First-principles data

Formula  Space group  Case  Functional  Remark  Highest zone-center phonon [cm⁻¹]  experiment
CdI2-type tin(IV) selenide  -  +3% equibiaxial strain in (0001)  PBE+D3(BJ)  without LO-TO splitting  224  -
Mg2Hf3O8  P63mc  -  SevenNet-l3i5 (machine-learned potential)  without LO-TO splitting  653  -
CsRbAl2BrCl5  #44  -  PET-OMat-S+D3(BJ) (machine-learned potential)  without LO-TO splitting  316  -
As3Sb  Pm  -  PET-OMAD-S (machine-learned potential)  without LO-TO splitting  211  -
A-lanthana  -  -  PBE  without LO-TO splitting  427  highest zone-centre phonon = 408 cm⁻¹ (single crystal, Raman spectroscopy)
ScAlN2  #187  constrained to the InAlN2 lattice  PBEsol  without LO-TO splitting  623  -
antiperovskite Y3InC  -  -  PBEsol  without LO-TO splitting  310  -
Ca4BiAs  #107  pressure: 1 GPa  PBE  without LO-TO splitting  231  -
CoNi3Sn4  #146  -  PBE  without LO-TO splitting  190  -
lithium nickelate  #123  -  PBE  without LO-TO splitting  657  LiNiO2 (R-3m): highest zone-centre phonon = 545 cm⁻¹ (powder, Raman scattering)
PbFeZr2O6  P4/mmm  -  MACE-MPA-0 (machine-learned potential)  without LO-TO splitting  820  -
CaGaAl2As  P3m1  -  PBE  without LO-TO splitting  296  -
In4N2PSb  Cm  -  PET-OMat-S (machine-learned potential)  without LO-TO splitting  472  -
zinc blende gallium bismuthide  #216  -  PBE+SOC  without LO-TO splitting  171  -
BiPO5  #9  -  PBE  without LO-TO splitting  1167  -
PdAgCoIn  #156  -  PET-OMat-S (machine-learned potential)  without LO-TO splitting  216  -